[PET-OMAD-S (machine-learned potential)] RhRu in P2/m, under biaxial strain of +2.25% in the (010) plane: volume = 13.8 Å^3/atom
[BLYP] KLaTi2O6 in P4/mmm: total energy with respect to the Pmm2-ordered phase = 22.33 meV per atom
[DFT-PBE] Cr3Ga2C in P4132: volume = 11.6 Å^3/atom
[PET-OMAD-S (machine-learned potential)] AsNb₂P in Cm, uniaxial strain ∥ [100]: +2%, transverse dimensions constant: ΔE vs. the undeformed cell = 4.402 meV per atom, uniaxial tensile stress (negative in compression) = 4.259 GPa
[PBE+D4] wurtzite BN: calculated Eg (direct) = 8.295 eV; vs experiment: BN (hexagonal layered, P63/mmc): smallest direct gap 6.36 eV (film, 300 K, photocurrent excitation spectroscopy)
[DFT-PBEsol] rutile O₂Ti in P4₂/mnm, +1% uniaxial deformation along [001]: ⟨ε⊥⟩ = -0.340 %
[DFT (r2SCAN)] AlGa₇N₂Sb₆ in R3m: volume = 24.3 Å^3/atom
[DFT-PBEsol] AlAs₄BGa₂ in P3m1, -3% uniaxial deformation along [11̄00]: volume = 20.0 Å^3/atom
[MACE-MPA-0 (machine-learned potential)] Al4P2AsSb in P-42m, -2.4% uniaxial strain along [110]: volume = 23.0 Å^3/atom
[GFN1-xTB (tight binding)] AlAs₆Ga₅ in Cm, under biaxial strain of -0.75% in the (001) plane: volume = 23.4 Å^3/atom
[PBEsol+D3(BJ)] CdIMgP in P3m1: E_form = -0.53 eV atom⁻¹
[DFT (r2SCAN)] In3AlP4 in P-43m, -2.4% biaxial strain in the (001) plane (remark: without LO-TO splitting): highest Γ-point phonon frequency = 413 cm-1
[LAK] O₄TiW in Cmmm (remark: doubtful: it includes the strain energy of another functional's geometry): E_form = -2.67 eV atom⁻¹
[r²SCAN+D4] InGa4AlN6 in R3: E_form = -0.76 eV atom⁻¹
[MACE-MPA-0 (machine-learned potential)] Li₂NbO₆Sb in R3̄: E_form = -2.22 eV atom⁻¹
[PBE+U] cubic perovskite BaO₃Ti, +2.25% shear deformation between [110] and [001]: ΔE vs. the undeformed cell = 2.462 meV per atom, shear stress = 2.630 GPa
[DFT-PBE] PdSi₄TiZr₂ in Pm: volume = 16.7 Å^3/atom
[DFT-PBE] GeO₄Si in P2₁/c, under biaxial strain of -2.4% in the (010) plane: calculated Eg (direct) = 3.206 eV
[optB88-vdW] Au₃CuSn₄ in C2/m, under biaxial strain of -1% in the (001) plane: density of states N(E) averaged over approximately EF ± 0.2 eV = 0.355 states/eV per atom, ΔE vs. the undeformed cell = 1.221 meV per atom, average in-plane stress (σxx + σyy)/2 (tensile > 0) = -0.898 GPa
[DFT-PBEsol] CeLi₂Se₄Y in C2/m: E_form = -1.63 eV atom⁻¹
[DFT (r2SCAN)] C₂TaW in P4/mmm, ε_biax = +2.4% in the (001) plane, all other strains zero: density of states N(E) averaged over approximately EF ± 0.2 eV = 0.406 states/eV per atom, average vF = 8.349 10⁵ m/s, average in-plane stress (σxx + σyy)/2 (tensile > 0) = 19.57 GPa
[DFT-PBE] O₄SiTi in F4̄3m: static dielectric constant κ = 5.0; vs experiment: Ti0.5Si0.5O2 (alloy): static permittivity 23 (sol-gel film calcined at 600 C, 0.5 kHz to 13 MHz, approximate)
[DFT-PBEsol] NbP in Pnma: density of states N(E) averaged over approximately EF ± 0.2 eV = 0.378 states/eV per atom
[DFT-PBE] MnS in R3̄m: lattice constant a = 3.640 Å, c-axis lattice parameter = 8.829 Å, ρ_calc = 4.278 g cm⁻³, mean nearest-neighbor separation = 2.565 Å, shortest Mn–neighbor distance in the first coordination shell = 2.565 Å, d_max from Mn to its first coordination shell = 2.565 Å; vs experiment: MnS (cubic, Fm-3m): density 3.99 g/cm³ (theoretical density)